Formula & Space group & Case & measured & Method & Remark & Result \\
\hline
tetragonal NaAlTe2 & I4/mcm, #140 & +3% uniaxial strain along [100] & - & PBE+D4 & - & calculated minimum vertical band gap 1.266 eV \\
orthorhombic InGaPBi & Pmm2, #25 & - & - & DFT (PBE) & - & density of states within about 0.2 eV of the Fermi energy 0.148 states/eV per atom \\
tetragonal TiCoAgAl & P4mm, #99 & -1.2% biaxial strain in the (001) plane & - & WC & - & average volume per atom 14.0 A^3/atom \\
orthorhombic Nb2Mo2Ge3Si5 & Amm2, #38 & - & - & r2SCAN meta-GGA & - & lattice constant a 9.273 Å; b 4.644 Å; cell length c 8.135 Å; calculated density 6.977 g/cm3; ⟨dNN⟩ 2.660 Å \\
hexagonal TlScS2 & P63/mmc, #194 & +2% biaxial strain in the (0001) plane, other dimensions held & - & GW (G0W0@PBEsol) & - & calculated minimum vertical band gap 2.938 eV \\
hexagonal LuYN2 & P-6m2, #187 & at 5 GPa & - & DFT (PBEsol) & - & lattice constant a 3.889 Å; cell length c 4.745 Å; calculated density 7.800 g/cm3; ⟨dNN⟩ 2.245 Å \\
orthorhombic La2Ag3Pd3Al4 & Amm2, #38 & - & - & DFT (PBE) & - & ΔHf -0.61 eV atom⁻¹ \\
In2PAs & Pm & - & - & r2SCAN meta-GGA & - & Hill-averaged shear modulus GH 31.49 GPa; E_VRH 80.93 GPa; Poisson's ratio (Hill) 0.285; hardness (Vickers, empirical estimate) 4.754 GPa; longitudinal acoustic velocity (polycrystalline average) 4.514 km/s \\
Mo6BC3 & Amm2 & - & - & PET-OMat-S (machine-learned potential) & - & average volume per atom 11.2 A^3/atom \\
rutile GeO2 & - & +3% biaxial strain in the (001) plane, other dimensions held & unstrained GeO2 (rutile, P42/mnm): band gap = 4.6 eV (single crystal, spectroscopic ellipsometry) & GW (G0W0@PBE) & - & calculated minimum vertical band gap 2.389 eV \\
orthorhombic Fe4STe3 & Amm2, #38 & - & - & PET-OMat-S (machine-learned potential) & doubtful: it includes the strain energy of another functional's geometry & energy relative to the Pmm2 phase -0.70 meV atom⁻¹ \\
L12 Fe3Pt & Pm-3m & at 3 GPa & Fe3Pt (Pm-3m) at ambient pressure: volume = 12.97 Å³/atom (diffraction) & EAM (force field) & - & average volume per atom 11.7 A^3/atom \\
trigonal GaAlNP & P3m1, #156 & - & - & DFT-LDA & without LO-TO splitting & maximum zone-center phonon frequency (no LO-TO splitting) 688 1/cm \\
rhombohedral MgZrBi2 & R-3m, #166 & - & - & MACE-MPA-0 (machine-learned potential) & - & lowest zone-centre optic mode frequency (negative when imaginary) 75.79 1/cm \\
LiGaS2 & P-3m1 & - & LiGaS2 (orthorhombic Pna21): band gap = 4.15 eV (single crystal, optical absorption) & GW (G0W0@PBE) & - & calculated minimum vertical band gap 3.126 eV \\
W4SSe6Te & Cm & -1.5% biaxial strain in the (100) plane & - & GFN1-xTB (tight binding) & - & strain energy Es 5.247 meV atom⁻¹; mean in-plane stress (negative in compression) -3.111 GPa \\
hexagonal Li3Bi & P63/mmc, #194 & - & Li3Bi (Fm-3m): formation enthalpy = -234 kJ/mol & DFT (PBE) & - & ΔHf -0.47 eV atom⁻¹ \\
HfZrGeSiS8 & I-4 & - & - & MACE-MPA-0 (machine-learned potential) & - & bulk modulus 92 GPa \\
GaP & - & - & volume = 20.24 Å³/atom (diffraction) & PBE+D3 & - & average volume per atom 20.6 A^3/atom \\
LaCo2B & P6222 & - & - & DFT (PBE) & - & lattice constant a 5.598 Å; cell length c 6.298 Å \\
cubic BaTiO3 & Pm-3m, #221 & started as Pm-3m & volume = 12.86 Å³/atom (diffraction) & DFT (PBE) & - & average volume per atom 13.1 A^3/atom \\
cubic Cs2MoCl6 & Fm-3m, #225 & - & - & DFT-LDA & - & density of states within about 0.2 eV of the Fermi energy 0.724 states/eV per atom; spin polarization around the Fermi energy 100 %; maximum site-projected spin moment 1.502 Bohr magnetons \\
monoclinic Cd2SeSO6 & Pm, #6 & - & - & DFT (PBEsol) & - & calculated density 5.476 g/cm3; ⟨dNN⟩ 1.760 Å; lattice constant a 4.174 Å; b 5.349 Å; cell length c 6.116 Å; lattice angle β of the conventional cell 106.4 ° \\
tetragonal Ta5Ge3 & I4/mcm, #140 & -1% uniaxial strain along [110] & - & DFT (PBE) & - & average volume per atom 16.7 A^3/atom \\